First-principles data

| Crystal | Space group | Case | Method | Remark | Result | experiment |
|---|---|---|---|---|---|---|
| In₂GaAlO₆ | P6̄m2, hexagonal | -3% uniaxial strain along [11-20] | r2SCAN+rVV10 | - | calculated minimum direct band gap 3.071 eV | - |
| LiLuMn₃O₈ | P3m1, trigonal | - | PBE+U | - | formation energy from the elements -2.35 eV atom⁻¹ | - |
| SnSi₇ | Amm2, orthorhombic | -2% biaxial strain in the (001) plane | LAK | - | calculated bandgap energy 0.45 eV | - |
| MnAg₃ | Cmmm, orthorhombic | - | DFT (PBEsol) | not the ground state | mass per unit volume 9.722 g/cm3; mean nearest-neighbor separation 2.832 Å; lattice parameter a 5.686 Å; lattice constant b 7.959 Å; lattice parameter c 2.857 Å; average Ag-site bond length (12 nearest neighbors) 2.838 Å | - |
| KRbInCuCl₆ | F4̄3m, cubic | - | PET-OMat-S (machine-learned potential) | - | atomic volume 26.5 Å3/atom | - |
| BeS₂ | Cccm, orthorhombic | +4.5% biaxial strain in the (001) plane | PBE+D3 | - | calculated bandgap energy 0.99 eV | - |
| TiNbAlC | P6̄m2, hexagonal | +1.6% biaxial strain in the (0001) plane | rSCAN | - | calculated bandgap energy 0.00 eV | - |
| Sr₂HfTiO₆ | Amm2, orthorhombic | +2% biaxial strain in the (001) plane | DFT-LDA | doubtful | electron effective mass 2.11 m_e | - |
| Mg2HfSiO6 | R3 | - | DFT (PBE) | - | atomic volume 10.2 Å3/atom | - |
| AlPO4 | I-4 | -1.2% uniaxial strain along [110] | DFT (PBEsol) | - | electron effective mass 0.56 m_e | - |
| thallium monoiodide (TlI) | - | two-dimensional (2D) nanosheet | HSEsol | - | calculated minimum direct band gap 3.234 eV | - |
| alpha-GaPO4 | P3121 | +1.2% biaxial strain in the (0001) plane | HSE06@PBE | - | calculated minimum direct band gap 6.402 eV | unstrained GaPO4 (P3121): band gap 7.1 eV |
| Ti₂SeS | P6̄m2, hexagonal | - | r2SCAN meta-GGA | - | formation energy from the elements -1.41 eV atom⁻¹ | - |
| Ba₂PbAs₂ | Cmc2₁, orthorhombic | on the lattice of Ba2CdAs2 | DFT (PBEsol) | - | mean nearest-neighbor separation 2.954 Å; average Pb-site bond length (4 nearest neighbors) 2.891 Å | - |
| Ba₂LaPO₆ | Fm3̄m, cubic | - | SevenNet-0 (machine-learned potential) | - | bulk modulus B 141 GPa | - |
| Mn₃WP₂As₂ | Pm, monoclinic | - | DFT (PBEsol) | - | minimum distance from As to its nearest neighbors 2.324 Å; maximum distance from As to its first-shell neighbors 2.739 Å | - |